Simulation summary

SnTe2 (#227) was studied in r²SCAN (remark: without LO-TO splitting), where its highest optical phonon frequency at Γ equals 169 cm⁻¹. Within LDA, GaAl2AsSb2 (#156) (remark: without LO-TO splitting) is found to have a highest optical phonon frequency at Γ of 341 cm⁻¹. Within PBE, YSc2N3 (#139) (remark: without LO-TO splitting) is found to have a highest optical phonon frequency at Γ of 574 cm⁻¹. Within GFN1-xTB (tight binding), a sheet of C (remark: without LO-TO splitting) is found to have a highest optical phonon frequency at Γ of 1504 cm⁻¹. Within PBEsol, InN (uniaxial ε_[0001] = -1.5%, ε⊥ = 0) (remark: without LO-TO splitting) is found to have a highest optical phonon frequency at Γ of 575 cm⁻¹. Measurements on InN (F-43m) find a highest zone-centre phonon of 457 cm⁻¹ (film, Raman scattering). Within PBEsol, AlGaO3 (R3c) (+1% biaxial strain in the (11-20) plane) (remark: without LO-TO splitting) is found to have a highest optical phonon frequency at Γ of 692 cm⁻¹. MgScSe2I (#119) (pressurized to 3 GPa) was studied in LDA (remark: without LO-TO splitting), where its highest optical phonon frequency at Γ equals 338 cm⁻¹. Bi3ZnN (#221) was studied in PET-OMat-S (machine-learned potential) (remark: without LO-TO splitting), where its highest optical phonon frequency at Γ equals 71 cm⁻¹. Na2CrFeF6 (#12) was studied in PBE (remark: without LO-TO splitting), where its highest optical phonon frequency at Γ equals 464 cm⁻¹. Within MACE-MPA-0 (machine-learned potential), Pb2ZrSnO6 (#38) (remark: without LO-TO splitting) is found to have a highest optical phonon frequency at Γ of 664 cm⁻¹. Within MACE-MPA-0 (machine-learned potential), InGaN2 (#156) (-1.5% uniaxial deformation along [11-20]) (remark: without LO-TO splitting) is found to have a highest optical phonon frequency at Γ of 639 cm⁻¹. Within r²SCAN, BaSe3 (P-421m) (+2.25% biaxial strain in the (001) plane) (remark: without LO-TO splitting) is found to have a highest optical phonon frequency at Γ of 248 cm⁻¹. Within LDA, SiGe (Ama2) (+4.5% shear strain between [001] and [010]) (remark: without LO-TO splitting) is found to have a highest optical phonon frequency at Γ of 488 cm⁻¹. As measured, Si0.5Ge0.5 (diamond-type random alloy, Fd-3m) has a highest zone-centre phonon of 490 cm⁻¹ (film, 300 K, Raman scattering). Within MACE-MPA-0 (machine-learned potential), NbTiV2O8 (#44) (remark: without LO-TO splitting) is found to have a highest optical phonon frequency at Γ of 728 cm⁻¹. RbThCuS3 (#63) was studied in r²SCAN (remark: without LO-TO splitting), where its highest optical phonon frequency at Γ equals 340 cm⁻¹. trigonal Te was studied in r2SCAN+rVV10 (remark: without LO-TO splitting), where its highest optical phonon frequency at Γ equals 137 cm⁻¹. In experiments on Te (P3121), the highest zone-centre phonon is 142 cm⁻¹ (crystalline tellurium, Raman scattering). β-tin Si (I41/amd) (+2% biaxial strain in the (001) plane) was studied in PET-OMAD-S (machine-learned potential) (remark: without LO-TO splitting), where its highest optical phonon frequency at Γ equals 304 cm⁻¹. Measurements on unstrained Si (diamond, Fd-3m) find a highest zone-centre phonon of 520.2 cm⁻¹ (single crystal, 298 K, Raman scattering). Within PET-OMat-S (machine-learned potential), Sn2Pb2CGe3 (#160) (remark: without LO-TO splitting) is found to have a highest optical phonon frequency at Γ of 481 cm⁻¹. YAuO2 (P63/mmc) (+3% biaxial strain in the (0001) plane) was studied in PBE (remark: without LO-TO splitting), where its highest optical phonon frequency at Γ equals 648 cm⁻¹. ZnO (+1% uniaxial deformation along [0001]) was studied in PBE (remark: without LO-TO splitting), where its highest optical phonon frequency at Γ equals 508 cm⁻¹. Experiment gives ZnO (P63mc) a highest zone-centre phonon of 552 cm⁻¹ (the silent B1 mode, at 10 K, by inelastic neutron scattering, on a single crystal). Within PET-OMat-S (machine-learned potential), Mg5S4Se (Cm) (remark: without LO-TO splitting) is found to have a highest optical phonon frequency at Γ of 359 cm⁻¹. NbMoCo4 (F-43m) was studied in PBEsol (remark: without LO-TO splitting), where its highest optical phonon frequency at Γ equals 391 cm⁻¹. Within MACE-MPA-0 (machine-learned potential), Zn2Sn2GeO8 (#12) (remark: without LO-TO splitting) is found to have a highest optical phonon frequency at Γ of 674 cm⁻¹. Ge7Si (#156) (-2.25% uniaxial deformation along [11-20]) was studied in Tersoff (force field) (remark: without LO-TO splitting), where its highest optical phonon frequency at Γ equals 436 cm⁻¹.